PET-MAD-S 1.6 (machine-learned potential) run on ZnMoO4 [I41/a] finished: atomic volume = 11 Å3/atom [experiment: ZnMoO4 (P-1): volume = 14.27 Å³/atom (diffraction)]
DFT-PBEsol run on Co2NiSi2 [P3m1] finished: atomic volume = 12 Å3/atom